Simulation summary

With DFT-r2SCAN, we obtain for Fr$_2$NaScBr$_2$Cl$_4$ in I4/mmm (remark: doubtful) an electron band mass of 2.99 mₑ.
With DFT-HSE06, we obtain for CaCu$_2$Au$_3$ in P6/mmm a calculated bandgap of 0.0 eV.
Calculations on Ni3CuSi2 in P6/mmm with AM05 yield an electronic DOS in a window of about ±0.2 eV centered on the Fermi energy of 0.482 states/eV per atom.
With MS-B86bl, we obtain for SrFeCoSi$_2$ in I-4m2 (+0.75% (001) biaxial strain) a mean atomic volume of 17 A^3/atom.
Calculations on BaIrPdO6 in P312 (-1.6% biaxial strain in the (0001) plane) with DFT-r2SCAN yield a lattice constant a of 5.145 Å, a lattice parameter c of 5.868 Å, a density ρ of 6.567 g/cm3, a nearest-neighbor distance averaged over all atoms of 2.015 Å, a minimum first-shell distance around Pd of 1.987 Å and a largest Pd–ligand distance in the first coordination shell of 1.987 Å.
With DFT-r2SCAN, we obtain for Na$_2$CdSiS$_2$Se$_2$ in Fmm2 an electron band mass of 0.24 mₑ.
With DFT-HSE06, we obtain for MnSbO$_2$I in P2$_1$/m (remark: not the ground state) a polycrystalline transverse sound velocity of 1.763 km s⁻¹ and a Debye temperature derived from elastic moduli of 209.4 K.
Calculations on SrBi$_2$HfO$_6$ in R3 with DFT-r2SCAN yield an E$_f$ of -2.4 eV per atom.
Calculations on NaCuAl$_2$Se$_4$ in I-4 with DFT-PBEsol yield an electron band mass of 0.16 mₑ.
Calculations on Ba$_2$PtSi in R3m with DFT-PBEsol (remark: doubtful: two programs disagree under PBEsol) yield a direction-averaged ρλ of 37.03 10⁻¹⁶ Ω m² and an in-plane ρλ product of 30.54 10⁻¹⁶ Ω m².
With DFT (LDA), we obtain for BaCoNiP$_2$ in I-4m2 a magnetic moment of 0.0 μB per atom.
Calculations on Sc$_2$PN in P4/mmm (under an applied pressure of 4.5 GPa) with MS-PBEl yield a mean atomic volume of 15 A^3/atom.
With DFT-PBEsol, we obtain for TiCo2Al2 in I4/mmm an electronic DOS in a window of about ±0.2 eV centered on the Fermi energy of 0.829 states/eV per atom, a spin polarisation near the Fermi level of -17.26 %, a Hill-averaged shear modulus G$_H$ of 77.02 GPa, a VRH-averaged elastic modulus E of 197.8 GPa, an elastic stiffness constant C$_{11}$ of 240.4 GPa and an elastic stiffness constant C$_{12}$ of 81.60 GPa.
With DFT-r2SCAN, we obtain for Li$_4$AgAu$_3$S$_4$ in C2/m an E$_f$ of -0.8 eV per atom.
With DFT-r2SCAN, we obtain for LiAl2NbO6 in R3 a lowest Γ-point phonon frequency excluding acoustic modes (imaginary reported as negative) of 233.7 cm^-1, a relative permittivity ε$_r$ (electronic contribution, averaged over directions) of 3.894, a static refractive index n(0) averaged over directions of 1.973 and a refractive index difference n$_e$ − n$_o$ of -0.091.
Calculations on Ta$_8$MnMo in P-1 with PET-OMat-S (machine-learned potential) yield an E$_f$ of -0.1 eV per atom.
Experiment gives SrO (Fm-3m) a band gap of 5.7 eV. With HSE06@PBE, we obtain for rock salt SrO a calculated bandgap of 5.0 eV.
Calculations on Ba2CaAu in Amm2 with DFT-PBEsol yield a Hill-averaged Poisson ratio of 0.321, a longitudinal wave velocity of the polycrystalline aggregate of 2.250 km s⁻¹, a polycrystalline transverse sound velocity of 1.155 km s⁻¹ and a Debye temperature derived from elastic moduli of 111.1 K.
Calculations on NaLiAu$_2$F$_8$ in C2/m (+1.2% (001) biaxial strain) with DFT-HSE06 yield a calculated smallest direct gap of 4.557 eV, an energy difference ΔE with respect to the unstrained lattice of 0.811 meV atom⁻¹ and an average in-plane normal stress (+ tensile, − compressive) of 0.722 GPa.
In experiments on CrSiTe3 (R-3), the highest zone-centre phonon is 518 cm⁻¹ (at a low temperature, by Raman spectroscopy, on a single crystal). Calculations on CrSiTe$_3$ in R-3 (+2.4% strain applied along the [1-100] axis) with r²SCAN+D3(BJ) (remark: without LO-TO splitting) yield an ω$_{max}$(Γ) of 517 cm^-1.
With DFT-HSE06, we obtain for Sc$_3$As$_2$ in R-3m an E$_f$ of -1.0 eV per atom.
Calculations on Bi$_3$SbIn$_4$O$_{12}$ in Pm with DFT-HSE06 yield an E$_f$ of -1.3 eV per atom.
With SevenNet-0 (machine-learned potential), we obtain for RuCuAl2 in Cm (remark: doubtful: it relaxed to a cell whose proportions differ from the given one's by over 8%) a mean atomic volume of 14 A^3/atom.
Calculations on HfPtGa in P-6m2 with DFT-HSE06 yield a bulk modulus K of 161 GPa.
With DFT-r2SCAN, we obtain for Ba$_2$Zn$_2$GePb in Amm2 a lattice parameter b of 4.607 Å, a lattice parameter c of 7.994 Å, a density ρ of 6.240 g/cm3, a nearest-neighbor distance averaged over all atoms of 2.959 Å and a mean separation ⟨d⟩ between germanium and its 3 closest neighbors of 2.662 Å.
Calculations on rhombohedral InSe (+1.2% (0001) biaxial strain) with DFT (LDA) yield an energy difference ΔE with respect to the unstrained lattice of 1.925 meV atom⁻¹ and an average in-plane normal stress (+ tensile, − compressive) of 0.888 GPa.
Calculations on Sn$_2$AsS in R-3m with DFT-PBEsol yield a bulk resistivity × MFP, c direction of 12.24 10⁻¹⁶ Ω m².
Calculations on KLiGeF6 in P312 with PET-MAD-S 1.6 (machine-learned potential) yield an elastic stiffness constant C$_{44}$ of 18.03 GPa, a Hill-averaged Poisson ratio of 0.280, a longitudinal wave velocity of the polycrystalline aggregate of 4.327 km s⁻¹, a polycrystalline transverse sound velocity of 2.392 km s⁻¹ and a Debye temperature derived from elastic moduli of 327.0 K.
Calculations on V2GaC in P63/mmc (+2.4% uniaxial strain along [11-20]) with DFT-r2SCAN yield an electronic DOS in a window of about ±0.2 eV centered on the Fermi energy of 0.569 states/eV per atom, an energy difference ΔE with respect to the unstrained lattice of 5.975 meV atom⁻¹ and a σ$_{uniaxial}$ (tensile > 0) of 6.756 GPa.
Calculations on NaBC in P-6m2 with PBEsol+D3(BJ) yield an electron band mass of 0.33 mₑ.
Calculations on Mo$_3$Nb in Cmcm (lattice fixed to that of Ta$_3$Nb) with DFT-PBEsol yield an electronic DOS in a window of about ±0.2 eV centered on the Fermi energy of 0.517 states/eV per atom.
With SevenNet-0 (machine-learned potential), we obtain for AgGa2SbTe2 in I-4m2 a mean atomic volume of 31 A^3/atom.